compound  symmetry  system  functional  remark  result  measured
β-cristobalite O₂Si  I-42d  +2% strain applied along the [110] axis  r2SCAN  without LO-TO splitting  highest-frequency Γ mode without LO–TO splitting 1146 1/cm  unstrained O2Si (P42/mnm): highest zone-centre phonon = 966.2 cm⁻¹ (Raman)
Cl₆Na₂Ti  P-3m1  -  r2SCAN  doubtful: two programs disagree under PBEsol  volume 26.5 A^3/atom  -
Al₃CoTa₂  R-3m  external pressure of 10 GPa  LDA  -  volume 13.4 A^3/atom  -
Al₂GaPdSr₂  P-6m2  -  LDA  -  formation energy per atom -0.48 eV atom⁻¹  -
ordered Zn₀.₂Hg₀.₈Se  I-4  -  HISS+SOC  -  volume 27.2 A^3/atom  -
Ga4BAs5  R3m  +1% uniaxial strain along [11-20]  MACE-MPA-0 (machine-learned potential)  -  E_strain 0.629 meV per atom; uniaxial normal stress (compression negative) 0.925 GPa  -
Ba₄BrIN₂  R-3m  -  r2SCAN  -  mass density 5.312 g/cm³; average nearest-neighbor distance 2.998 Å; unit cell dimension a 4.175 Å; unit cell dimension c 48.72 Å; mean bond length between the Ba site and its 3 nearest neighbours 2.814 Å  -
InPd₂Ta  P4/mmm  -  PBEsol  -  DOS near EF (about ±0.2 eV) 0.651 states/eV per atom; mean carrier speed at the Fermi energy 4.951 10⁵ m/s; polycrystalline shear modulus in the Voigt-Reuss-Hill approximation 56.79 GPa; VRH-averaged elastic modulus E 153.4 GPa; elastic stiffness constant C11 229.6 GPa; elastic stiffness constant C12 133.6 GPa  -